We ran PBE+D4 on a free-standing 2D crystal of orthorhombic Sb2Te3 (No. 62) (1-layer slab) and found that its EA is 4.0 eV.
We ran PBE on a neutral vacancy on the Sb sublattice (VSb) in a sheet of CdSbSe3 (pure-element reservoirs, 30-atom supercell) (remark: doubtful: it includes the strain energy of another functional's geometry) and found that its ΔEf is 1.6 eV.
When orthorhombic intermetallic ZrZn (No. 51) is calculated with MACE-MPA-0 (machine-learned potential), the volume per atom is 19 Å³ per atom. As measured, ZrZn (Pm-3m) has a volume of 18.56 Å³/atom (diffraction).
We ran HSE06@PBE on the (11-20) surface of wurtzite ZnTe (P63mc) (8.5 Å film) and found that its calculated smallest valence-to-conduction band gap at the same k-point is 3.092 eV. Measurements on ZnTe (P63mc) find an optical gap of 3.13 eV (nanostructure, 1.5 nm, (11-20) face, UV-Vis absorption).
We ran PBEsol on monoclinic NbVO5 (niobium vanadium oxide) (No. 8) and found that its cell length a is 12.25 Å, its lattice parameter b is 3.699 Å, its unit cell dimension c is 4.009 Å, its density ρ is 4.092 g cm⁻³, its average nearest-neighbor distance is 1.758 Å and its interaxial angle β in the conventional cell is 90.81 degrees.
When the (11-20) facet of rhombohedral In4GaP2As3 (No. 160) (8.4 Å slab) is calculated with PET-OMat-S (machine-learned potential), the surface energy σ is 0.4 J/m^2.
We ran r2SCAN on a neutral vacancy on the Ga sublattice (VGa) (4-fold site) in cubic intermetallic Pd3Ga7 (No. 229) (40-site supercell, μ_Ga at the Ga-rich limit) (remark: doubtful) and found that its ΔEf is 1.3 eV.
We ran r2SCAN on the (010) facet of orthorhombic IrPtGeSi (No. 31) (11.0 Å slab) and found that its surface energy σ is 2.1 J/m^2.
We ran AM05 on Hg on the B site (HgB) in calcite-type InBO3 (No. 167) (substitution level 1/8) (remark: doubtful: a missing or small moment may come from starting with too little spin, or none) and found that its total magnetic moment per cell is 0.000 Bohr magnetons and its largest local magnetic moment (spin contribution) is 0.000 Bohr magnetons.
We ran PBEsol on the (0001) surface of alpha-quartz SiO2 (P3221) (9.1 Å film) and found that its surface energy σ is 2.3 J/m^2. In experiments on SiO2 (quartz, P3121), the mean surface energy is 0.78 J/m² (powder).
When a neutral vacancy on the O sublattice (VO) (4-fold site) in monoclinic Ba2LaNbO6 (barium lanthanum niobium oxide) (No. 12) (supercell of 40 atoms) is calculated with HSE03, the calculated largest eigenvalue gap in the neighborhood of the Fermi level is 3.207 eV and the calculated ε(lowest unoccupied) − ε(highest occupied) is 0.000 eV.
When the (100) facet of tetragonal intermetallic Ni2MnGa (No. 139) (5.7 Å slab) is calculated with PBE, the surface energy σ is 1.8 J/m^2.
We ran PBEsol on the (10-10) facet of hexagonal Pd6GeSi2 (No. 189) (17.0 Å slab) and found that its surface energy σ is 1.7 J/m^2.
We ran PBEsol on trigonal EuZn2PAs (No. 156) and found that its volume per atom is 20 Å³ per atom.
When Br on the S site (BrS) (site 3 of 6) in monoclinic HgZnS2 (mercury zinc sulfide) (No. 8) (substitution level 1/18) is calculated with r2SCAN, the substitution energy E_sub is 0.7 eV.
When BaSrF4 (R-3m) is calculated with PBE (remark: doubtful), the harmonic mean of the directional hole effective masses is 4.059 m_0.
We ran SevenNet-l3i5+D3(BJ) (machine-learned potential) on tetragonal AgGaTe2 (silver gallium telluride) (No. 122) and found that its isotropic shear modulus μ (Hill approximation) is 8.66 GPa, its isotropic Young's modulus in the Voigt–Reuss–Hill (VRH) scheme is 24.38 GPa, its C11 is 54.71 GPa, its C12 is 38.76 GPa, its C13 is 39.30 GPa and its C33 is 51.08 GPa.
We ran PBE+D3 on hexagonal InTe (indium telluride) (No. 194) and found that its harmonic mean of the directional hole effective masses is 0.119 m_0. When InTe (tetragonal, I4/mcm) is measured, the hole mass is 0.26 m_e.
When trigonal MoAlSi (molybdenum aluminum silicide) (No. 153) is calculated with LDA, the electronic density of states near the Fermi level (within about 0.2 eV) is 0.520 states/eV per atom.
When the (0001) surface of rhombohedral YOF (R-3m) (12.5 Å film) is calculated with HSE06@PBE, the EA is 1.3 eV.
When the (001) facet of α-Ta (4.9 Å slab) is calculated with PET-OMat-S (machine-learned potential), the surface energy σ is 2.4 J/m^2. Experimentally, Ta (Im-3m) has a mean surface energy of 2.5 J/m² (solid-vapor, at the melting point).
When the (001) facet of tetragonal intermetallic Fe4Co (No. 139) (21.4 Å slab) is calculated with PBE, the total magnetic moment per atom is 2.4 Bohr magnetons per atom.
We ran r2SCAN on monoclinic Sn2Pb6Se5S3 (No. 6) (remark: doubtful: it includes the strain energy of another functional's geometry) and found that its ΔHf is -0.6 eV per atom.
We ran r2SCAN+rVV10 on the (010) facet of monoclinic intermetallic Ni3Sn3Bi (No. 8) (4.1 Å slab) and found that its work function φ is 4.4 eV.
We ran PBE+D3(BJ) on Sb on the Ti site (SbTi) in trigonal TiSn2S6 (titanium tin sulfide) (No. 164) (substitution level 1/4) and found that its cell length a is 3.616 Å, its unit cell dimension c is 17.15 Å, its mean distance between the dopant and its 6 nearest neighbours is 2.582 Å and its relative change in volume per atom is 1.754 %.
When monoclinic FeCo2NiB2 (iron cobalt nickel boride) (No. 8) is calculated with PBEsol, the electronic density of states near the Fermi level (within about 0.4 eV) is 1.020 states/eV per atom, the spin polarization near the Fermi level is -42.05 % and the largest local magnetic moment (spin contribution) is 1.811 Bohr magnetons.
We ran LAK on SrAl2Si2 (P-3m1) and found that its electronic density of states near the Fermi level (within about 0.4 eV) is 0.067 states/eV per atom.
We ran PBE on the (10-10) facet of layered hexagonal AlN (8.6 Å slab) and found that its surface energy σ is 1.8 J/m^2.
When the (11-20) surface of InGaSbAs (R3m) (4.3 Å film) is calculated with PBEsol, the EA is 3.8 eV.
We ran LAK on TaTi2NbO8 (Pmmm) (remark: doubtful: it includes the strain energy of another functional's geometry) and found that its ΔHf is -3.1 eV per atom.
We ran r2SCAN on Sb on the Nb site (SbNb) (site 1 of 2) in trigonal NbWCrN3 (niobium tungsten chromium nitride) (No. 156) (25% Sb substitution) and found that its electronic density of states near the Fermi level (within about 0.4 eV) is 0.339 states/eV per atom, its spin polarization near the Fermi level is 4.34 %, its total magnetic moment per cell is 9.428 Bohr magnetons and its largest local magnetic moment (spin contribution) is 2.324 Bohr magnetons.
When tetragonal AuCl (gold chloride) (No. 141) is calculated with LDA, the volume per atom is 23 Å³ per atom.